crystal  space group  theory  remark  average volume per atom [Å3/atom]  measured
orthorhombic Sr<sub>4</sub>Pd<sub>8</sub>BiSb<sub>3</sub>  Fmm2  GGA-PBEsol  -  23.2  -
cubic Cr<sub>3</sub>Pd  Pm-3n  PET-OMat-S (machine-learned potential)  -  13.3  -
rhombohedral Hf<sub>3</sub>N  R-3c  r²SCAN  -  17.3  -
Ba2FeO2F2  I4/mmm  SevenNet-l3i5 (machine-learned potential)  -  17.3  -
monoclinic As<sub>2</sub>Se<sub>3</sub> (arsenic triselenide)  C2/m  rev-vdW-DF2  -  24.0  volume 23.13 Å³/atom (diffraction)
tetragonal CuAsO<sub>4</sub>  I4<sub>1</sub>md  r²SCAN  -  9.5  -
tetragonal FeCu<sub>8</sub>  I4/mmm  GGA-PBEsol  not the ground state  11.4  -
monoclinic Ba<sub>4</sub>Sr<sub>2</sub>N<sub>3</sub>H<sub>3</sub>  C2/m  PET-OMAD-S (machine-learned potential)  -  21.2  -
triclinic Ag<sub>3</sub>Zn<sub>4</sub>Al<sub>4</sub>  P-1  GGA-PBEsol  -  15.5  -
perovskite ScVO<sub>3</sub>  -  MACE-MPA-0 (machine-learned potential)  -  10.8  -
tetragonal VAu<sub>3</sub>  P4/nmm  r²SCAN  -  16.6  -
ZrMn6Ge6  P6/mmm  PET-OMat-S (machine-learned potential)  -  14.2  volume 14.27 Å³/atom (diffraction)
monoclinic ordered Hg<sub>0.4</sub>Zn<sub>0.3</sub>Cd<sub>0.3</sub>S<sub>0.6</sub>Te<sub>0.4</sub>  Cm  Stillinger-Weber (force field)  -  26.5  -
Fe3Co3Ni  I4mm  PET-OMat-S (machine-learned potential)  -  11.2  -
monoclinic La<sub>4</sub>Ir<sub>2</sub>Rh  C2/m  GGA-PBEsol  -  27.4  -
GdNi2Pd2In  Imm2  SevenNet-0 (machine-learned potential)  -  16.6  -